Computed values

Crystal & Symmetry & Case & Method & Remark & Result & experiment \\
\hline
rhombohedral Ti3NiO6 & R3 & - & DFT-LDA & doubtful: it includes the strain energy of another functional's geometry & E_f -2.95 eV atom⁻¹ & - \\
monoclinic Mn2TiMoO7 & Cm & - & r2SCANh & - & net magnetic moment μ 0.91 μB per atom & - \\
15R-ZnS & R3m & -2% biaxial strain in the (0001) plane & Stillinger-Weber (force field) & - & total energy per atom referenced to zero strain 6.573 meV/atom; mean in-plane stress (negative in compression) -3.078 GPa & - \\
orthorhombic AgTaNbMo3 & Cmm2 & - & revPBE & - & electronic density of states near the Fermi level (within about 0.2 eV) 0.775 states/eV per atom & - \\
hexagonal NbMoN2 & P-6m2 & - & PET-MAD-S 1.6 (machine-learned potential) & - & incompressibility 264 GPa & - \\
orthorhombic Ag2InSn & Cmmm & biaxial ε∥ = -2%, (010) plane & r2SCAN+rVV10 & doubtful & electronic density of states near the Fermi level (within about 0.2 eV) 0.262 states/eV per atom; average Fermi velocity 11.87 10⁵ m/s & - \\
Ba2LaNbS6 & C2/m & +0.8% biaxial strain in the (001) plane & GGA-PBE & - & me* 0.50 m_e & - \\
WMoO6 & P21 & -1% biaxial strain in the (001) plane & SevenNet-0 (machine-learned potential) & - & cell volume per atom 14.3 Å³/atom & - \\
MoZrN2 & Pnnm & - & PET-MAD-S 1.6 (machine-learned potential) & - & E_f -1.09 eV atom⁻¹ & - \\
titanium nitride & - & - & GGA-PBEsol & - & electronic density of states near the Fermi level (within about 0.2 eV) 0.398 states/eV per atom; average Fermi velocity 7.423 10⁵ m/s & - \\
orthorhombic ZrGe3O8 & C222 & biaxial ε∥ = +0.5%, (001) plane & PET-OMat-S (machine-learned potential) & - & total energy per atom referenced to zero strain 0.389 meV/atom; mean in-plane stress (negative in compression) 1.070 GPa & - \\
rhombohedral FeCoC2O6 & R-3 & - & GGA-PBEsol & doubtful: it includes the strain energy of another functional's geometry & E_f -1.18 eV atom⁻¹ & - \\
VTaNbC3 & P-3m1 & P-3m1 order with 33% unlike pairs & rSCAN & doubtful: it includes the strain energy of another functional's geometry & total-energy difference E − E(ordered P3m1) -1.194 meV/atom & - \\
cubic palladium antimonide & Fm-3m & - & LAK & - & cell volume per atom 22.7 Å³/atom & PdSb (P63/mmc): volume 20.10 Å³/atom (diffraction) \\
GaAl2 & I4/mmm & - & GGA-PBEsol & - & unit cell dimension a 2.887 Å; cell parameter along the c axis 11.85 Å; crystallographic density Dx 4.158 g/cm³; mean nearest-neighbour distance 2.834 Å; shortest center-to-vertex distance in the Ga coordination polyhedron 2.848 Å; distance from Ga to its farthest first-shell neighbor 2.887 Å & - \\
marcasite-type osmium diphosphide & - & ε_[010] = +0.8%, uniaxial & GGA-PBE & doubtful & εs 30.3 & - \\
Heusler LuCu2In & Fm-3m & - & PET-MAD-S 1.6 (machine-learned potential) & without LO-TO splitting & highest-frequency Γ mode without LO–TO splitting 164 cm⁻¹ & - \\
cubic LuDyFe4 & F-43m & - & GGA-PBEsol & - & electronic density of states near the Fermi level (within about 0.2 eV) 2.022 states/eV per atom; degree of spin polarisation around EF 57.50 %; maximum spin magnetic moment on a single atom 5.011 Bohr magnetons & - \\
monoclinic Sr2CoZn2F10 & C2/m & - & r2SCAN meta-GGA & - & maximum spin magnetic moment on a single atom 2.760 Bohr magnetons & - \\
antifluorite sodium selenide & - & ε_[001] = +2%, uniaxial & GGA-PBE & - & εs 7.5 & - \\
trigonal CdZn2Se3 & P3m1 & - & PET-MAD-S 1.6 (machine-learned potential) & - & cell volume per atom 24.7 Å³/atom & - \\
tetragonal ordered Zr0.5Hf0.5O2 & P-4m2 & - & WC & - & cell volume per atom 11.0 Å³/atom & - \\
tetragonal AuTlO2 & P4mm & - & rev-vdW-DF2 & doubtful & mean nearest-neighbour distance 2.237 Å & - \\
monoclinic ordered Cd0.25Mg0.75Se0.5Te0.5 & Pm & - & PET-OMAD-S (machine-learned potential) & - & G_Hill 11.47 GPa; Young's modulus E in the Hill approximation 31.45 GPa & - \\
IrNiCu4Ga4 & P4mm & - & SevenNet-0 (machine-learned potential) & doubtful: it relaxed to a cell whose proportions differ from the given one's by over 8% & cell volume per atom 13.4 Å³/atom & - \\
trigonal Ba3ZrSn2O9 & P-3m1 & - & PW91 & - & cell volume per atom 14.8 Å³/atom & - \\
Co4GeSi3 & R3 & -0.75% biaxial strain in the (0001) plane & r2SCAN meta-GGA & - & cell volume per atom 10.8 Å³/atom & - \\
HfSnO4 & P-4m2 & - & MACE-MPA-0 (machine-learned potential) & - & E_f -2.65 eV atom⁻¹ & - \\
monoclinic ordered NaSbTe0.5Se1.5 & Pm & biaxial ε∥ = -3%, (001) plane & GGA-PBEsol & - & lowest zone-centre optic mode frequency (negative when imaginary) 40.23 cm⁻¹ & - \\
L11 PtCu & R-3m & under an applied pressure of 12 GPa & LAK & - & cell volume per atom 13.5 Å³/atom & - \\
Mo6C5 & C2/m & - & PET-OMat-S (machine-learned potential) & - & E_f -0.01 eV atom⁻¹ & - \\
WS3 & Imma & -1% biaxial strain in the (010) plane & GFN1-xTB (tight binding) & - & cell volume per atom 19.1 Å³/atom & - \\